formula & space group & theory & polycrystalline shear modulus G [GPa] & isotropic Young's modulus [GPa] & Poisson's ratio (polycrystalline average) & single-crystal elastic constant C11 [GPa] & single-crystal elastic constant C12 [GPa] & single-crystal elastic constant C13 [GPa] & expt. \\
\hline
TmZn & Pm-3m & HSE06 hybrid DFT & 42.2 & 105 & 0.240 & 102 & 49.3 & 49.3 & shear modulus = 38.1 GPa (single crystal, 300 K, Hill average of measured single-crystal elastic constants), Young's modulus = 97 GPa (single crystal, 300 K, Hill average of measured single-crystal elastic constants), Poisson's ratio = 0.27 (single crystal, 300 K, Hill average of measured single-crystal elastic constants), C11 = 103 GPa (300 K), C12 = 55.2 GPa (at 300 K) \\
BiCuOSe (bismuth copper selenium oxide) & P4/nmm, No. 129 & HSE06 hybrid DFT & 37.0 & 97.1 & 0.313 & 157 & 67.0 & 59.2 & Young's modulus = 76.5 GPa (tetragonal, ZrSiCuAs type), Poisson's ratio = 0.25 (298 K) \\
stibnite (antimony(III) sulfide) & - & r2SCAN+D4 & 16.0 & 40.0 & 0.250 & 30.2 & 15.3 & 11.7 & - \\
monticellite (calcium magnesium orthosilicate) & - & BLYP & 53.2 & 135 & 0.265 & 140 & 66.5 & 50.5 & shear modulus = 55.2 GPa (monticellite (olivine), single crystal, 298 K, isotropic average) \\
C (carbon) & Fd-3m, No. 227 & LAK & 561 & 1179 & 0.0510 & 1117 & 97.6 & 97.6 & shear modulus = 532.6 GPa (diamond, single crystal, GHz-ultrasonic interferometry), Young's modulus = 1000 GPa (diamond, 298 K), Poisson's ratio = 0.07 (diamond, indenter), C11 = 1079 GPa (diamond, single crystal, 298 K, adiabatic), C12 = 124.7 GPa (diamond, single crystal) \\
Be4B (tetraberyllium boride) & P4/nmm, No. 129 & DFT-LDA & 161 & 355 & 0.101 & 398 & -14.5 & 57.9 & shear modulus = 135 GPa (ceramic, contains BeO and BeB2 impurities and some porosity), Poisson's ratio = 0.094 (ceramic, 1.5% voids) \\
sillenite Bi12GeO20 & - & HSEsol & 35.5 & 90.2 & 0.271 & 137 & 30.2 & 30.2 & shear modulus = 34.95 GPa (cubic, single crystal, 295 K, Hill average of single-crystal constants, adiabatic, resonance), Young's modulus = 82 GPa, Poisson's ratio = 0.28, C11 = 126 GPa, C12 = 30.5 GPa (single crystal, constant electric field) \\
MnP-type nickel monosilicide & - & optB86b-vdW & 82.3 & 213 & 0.293 & 272 & 166 & 97.0 & NiSi (Pnma): Young's modulus = 132 GPa (average for polycrystalline thin film) \\